First-principles data

Compound & Symmetry & System & Theory & Remark & Volume [Å³ per atom] & expt. \\
\hline
cubic Co$_8$Fe$_4$SnSi$_3$ & Pm$\bar{3}$m, No. 221 & - & SevenNet-0 (machine-learned potential) & - & 11.7 & - \\
tetragonal InGa$_2$AlAs$_4$ & I$\bar{4}$, No. 82 & - & DFT-PBEsol & - & 24.0 & - \\
monoclinic Rb$_6$Fe$_2$O$_5$ & Cm, No. 8 & - & DFT-r2SCAN & - & 22.5 & - \\
lonsdaleite (C) & P6$_3$/mmc, No. 194 & - & PET-OMAD-S (machine-learned potential) & - & 5.6 & volume 5.66 Å³/atom (diffraction) \\
monoclinic Fe$_2$Ir$_4$Pt$_3$ & C2/m, No. 12 & - & DFT-PBEsol & not the ground state & 13.8 & - \\
orthorhombic NbW$_2$Al$_6$ & C222, No. 21 & - & PET-MAD-S 1.6 (machine-learned potential) & - & 15.6 & - \\
CSe2 & P42/mnm & at 2 GPa & rVV10 & - & 25.3 & - \\
monoclinic LaAlTiO$_5$ & C2/c, No. 15 & - & DFT-r2SCAN & - & 12.5 & - \\
tetragonal Pb$_2$Cd$_2$SnS$_5$ & I4mm, No. 107 & biaxially strained by +0.5% in the (110) plane & DFT-PBEsol & - & 23.3 & - \\
tetragonal Ti$_4$CoCu$_8$Al$_3$ & P4/mmm, No. 123 & biaxially strained by -1.6% in the (001) plane & PET-OMat-S (machine-learned potential) & - & 13.5 & - \\
cubic AuCu & Pm$\bar{3}$m, No. 221 & biaxially strained by -1.2% in the (001) plane & EAM (force field) & - & 14.5 & unstrained AuCu (P4/mmm): volume 14.39 Å³/atom (diffraction) \\
Pd7In & I4/mmm & - & DFT-r2SCAN & - & 15.5 & - \\
BaMoAsO6 & P-31m & - & PET-OMat-S (machine-learned potential) & - & 15.1 & - \\
TiPt2S2Se4 & P-3m1 & -2% biaxial strain in the (0001) plane & GFN1-xTB (tight binding) & doubtful: it relaxed to a cell whose proportions differ from the given one's by over 8% & 17.7 & - \\
tetragonal Hf$_4$MoWPb$_2$ & P4/mmm, No. 123 & biaxially strained by +3% in the (100) plane & DFT-r2SCAN & - & 20.9 & - \\
trigonal NbWIr$_6$ & P$\bar{3}$m1, No. 164 & - & DFT-PBEsol & - & 14.5 & - \\